r²SCAN run on BaInBO₃F₂ in P6₃/m (remark: without LO-TO splitting) finished: top optical phonon = 1279 cm⁻¹
r2SCAN+rVV10 run on HoTlTe₂ in R3̄m (remark: without LO-TO splitting) finished: top optical phonon = 143 cm⁻¹
r²SCAN run on Bi2O(PO4) in C2/c (remark: without LO-TO splitting) finished: top optical phonon = 1093 cm⁻¹
r²SCAN run on AgCu2SbS4 in I-42m (remark: without LO-TO splitting) finished: top optical phonon = 328 cm⁻¹
r2SCAN+rVV10 run on Sn5O6 in P21/c (remark: without LO-TO splitting) finished: top optical phonon = 718 cm⁻¹
r²SCAN run on CsCaCO₃F in P6̄2m (remark: without LO-TO splitting) finished: top optical phonon = 1496 cm⁻¹
r²SCAN run on BiLaO₃ in C2/c (remark: without LO-TO splitting) finished: top optical phonon = 606 cm⁻¹
r²SCAN run on AlZn₂O₂N in Cmc2₁ (remark: without LO-TO splitting) finished: top optical phonon = 782 cm⁻¹
r2SCAN+rVV10 run on HgNdCsSe₃ in Cmcm (remark: without LO-TO splitting) finished: top optical phonon = 191 cm⁻¹
r²SCAN run on AlCs₃Ge₂O₇ in C2/c (remark: without LO-TO splitting) finished: top optical phonon = 879 cm⁻¹
r2SCAN+rVV10 run on GaYBa₂S₅ in P1̄ (remark: without LO-TO splitting) finished: top optical phonon = 380 cm⁻¹
r²SCAN run on L12 SnPt₃ (remark: has imaginary modes; without LO-TO splitting) finished: top optical phonon = 171 cm⁻¹
r²SCAN run on BiAg₂YS₄ in P2/m (remark: without LO-TO splitting) finished: top optical phonon = 275 cm⁻¹
r²SCAN run on γ-Er₂Si₂O₇ (remark: without LO-TO splitting) finished: top optical phonon = 1138 cm⁻¹
r²SCAN run on SrCu2O3 in Cmmm (remark: without LO-TO splitting) finished: top optical phonon = 601 cm⁻¹
r2SCAN+U run on BaFe₂P₂O₇F₂ in Pmmn (remark: without LO-TO splitting) finished: top optical phonon = 1142 cm⁻¹
r²SCAN run on CsEr2Cu3S5 in Cmcm (remark: has imaginary modes; without LO-TO splitting) finished: top optical phonon = 342 cm⁻¹
r2SCAN+U run on monoclinic FeAsO4 in P21/c (remark: without LO-TO splitting) finished: top optical phonon = 956 cm⁻¹
r²SCAN run on MoMg₃N₄ in C2/m (remark: without LO-TO splitting) finished: top optical phonon = 887 cm⁻¹
r2SCAN+rVV10 run on In₅AgTe₄Se₄ in P4̄2m (remark: without LO-TO splitting) finished: top optical phonon = 210 cm⁻¹
r2SCAN+rVV10 run on InAgSe₂ in R3m (remark: has imaginary modes; without LO-TO splitting) finished: top optical phonon = 228 cm⁻¹ [measured: InAgSe2 (I-42d): highest zone-centre phonon = 219 cm⁻¹ (single crystal, polarised far-infrared reflectivity at room temperature)]
PBEsol+U run on RhLaSbO₆ in P312 (remark: without LO-TO splitting) finished: top optical phonon = 655 cm⁻¹
r2SCAN+U run on NiSeO2 in Pm (remark: has imaginary modes; without LO-TO splitting) finished: top optical phonon = 813 cm⁻¹
r²SCAN run on Sr3O2(SO4) in Cmc21 (remark: without LO-TO splitting) finished: top optical phonon = 1117 cm⁻¹
r²SCAN run on Ta₂MgO₆ in Pmn2₁ (remark: without LO-TO splitting) finished: top optical phonon = 930 cm⁻¹
r2SCAN+U run on Y2MnF8 in C2/m (remark: without LO-TO splitting) finished: top optical phonon = 483 cm⁻¹
r2SCAN+U run on Rb2NaCoF6 in Immm (remark: without LO-TO splitting) finished: top optical phonon = 521 cm⁻¹
r²SCAN run on Mo₃W in P2/m (remark: without LO-TO splitting) finished: top optical phonon = 266 cm⁻¹
r²SCAN run on Sr4Zn3F14 in P-62m (remark: has imaginary modes; without LO-TO splitting) finished: top optical phonon = 491 cm⁻¹
r²SCAN run on SnMnSr in P4/nmm (remark: without LO-TO splitting) finished: top optical phonon = 190 cm⁻¹
r²SCAN run on SrSnS3 in Pnma (remark: without LO-TO splitting) finished: top optical phonon = 339 cm⁻¹
r²SCAN run on Be₂Si₂As₃P in C2 (remark: without LO-TO splitting) finished: top optical phonon = 569 cm⁻¹